First-principles data

PBE predicts that 2H-tungsten(IV) selenide (+1.5% [1-100]/[0001] shear strain) has a calculated energy band gap of 0.88 eV. Measurements on unstrained WSe2 (2H, P63/mmc) find a band gap of 1.2 eV (bulk, indirect).

PBEsol gives CoNiO<sub>3</sub> [R-3, #148] ((0001) in-plane biaxial strain of -1.5%) a calculated energy band gap of 0.00 eV.

HSE06@PBE predicts that InAl<sub>2</sub>P<sub>3</sub> [I-4m2, #119] has a calculated energy band gap of 2.22 eV.

mBJ predicts that CuAu-ordered InGaP<sub>2</sub> [P-4m2, #115] has a calculated energy band gap of 2.00 eV. When Ga0.5In0.5P (alloy, F-43m) is measured, the band gap is 1.85 eV (direct).

r2SCANh predicts that CrTaO4 [Pmn21] (spins ferromagnetic) (remark: doubtful: the step to a band edge, which was taken from another method's bands, may not hold here) has a calculated energy band gap of 1.65 eV. As measured, CrTaO4 (alloy, P42/mnm) has a band gap of 2.82 eV (UV-vis diffuse reflectance).

HSE06@PBE predicts that cubic potassium bromoplatinate has a calculated energy band gap of 2.16 eV.

HSE06@PBE predicts that half-Heusler LiCdP has a calculated energy band gap of 1.42 eV. In experiments on it, the band gap is 1.3 eV (half-Heusler).

HSE06@PBE gives MgZn<sub>3</sub>O<sub>4</sub> [P3m1, #156] (biaxially strained by +3% in the (0001) plane, cell otherwise fixed) a calculated energy band gap of 2.67 eV. As measured, MgZn3O4 (alloy, P63mc) has a band gap of 3.83 eV (film, optical absorption).

PBE0@PBE gives zirconium oxide (ZrO<sub>2</sub>) [P4<sub>2</sub>/nmc, #137] a calculated energy band gap of 6.81 eV. When ZrO2 (P42/nmc) is measured, the band gap is 5.8 eV (tetragonal).

PBE predicts that Ta2Ti2CN3 [Pmm2] has a calculated energy band gap of 0.00 eV.

HSE06@PBE gives CaSnZr<sub>2</sub>O<sub>6</sub> [Pmm2, #25] (keeping the SrSnZr<sub>2</sub>O<sub>6</sub> lattice) a calculated energy band gap of 4.04 eV.

HSEsol gives cubic lead titanium oxide (Pmmm initial structure) a calculated energy band gap of 2.65 eV.

PBEsol predicts that Sr<sub>2</sub>ZrPbO<sub>6</sub> [Amm2, #38] has a calculated energy band gap of 0.62 eV.

LDA predicts that Ag4SeTe [Pc] (at 1.5 GPa) (remark: doubtful: the gap is so narrow that the bands may be crossed or inverted) has a calculated energy band gap of 0.10 eV.

PBEsol predicts that TiMoCo<sub>6</sub> [P-6m2, #187] ((0001) in-plane biaxial strain of +1.2%) has a calculated energy band gap of 0.00 eV.

WC predicts that Mo<sub>3</sub>Co<sub>3</sub>SnGeSi<sub>2</sub> [Pm, #6] has a calculated energy band gap of 0.00 eV.

r2SCAN0 predicts that KNaI<sub>2</sub> [R-3m, #166] ((0001) in-plane biaxial strain of +1.5%) has a calculated energy band gap of 5.82 eV.

PBEsol gives BaAl<sub>2</sub>SnO<sub>6</sub> [R32, #155] a calculated energy band gap of 0.34 eV.

revTPSS gives PbTiO<sub>2</sub>S [Amm2, #38] (under 8 GPa pressure) a calculated energy band gap of 0.32 eV.

HSE06@PBE gives PbSi<sub>9</sub> [I-4, #82] a calculated energy band gap of 1.00 eV.

PBEsol predicts that Sc<sub>3</sub>AlIn<sub>2</sub>N<sub>6</sub> [P31m, #157] has a calculated energy band gap of 1.62 eV.

PBEsol predicts that TiTaC<sub>2</sub> [R-3m, #166] (uniaxially strained by +2% along [0001], zero transverse strain) has a calculated energy band gap of 0.00 eV.

HSE06@PBE predicts that NaBaZrBiO<sub>6</sub> [F-43m, #216] has a calculated energy band gap of 2.77 eV.

rev-vdW-DF2 predicts that LuScO3 [R3m] (+1.5% uniaxial strain along [0001]) has a calculated energy band gap of 2.85 eV.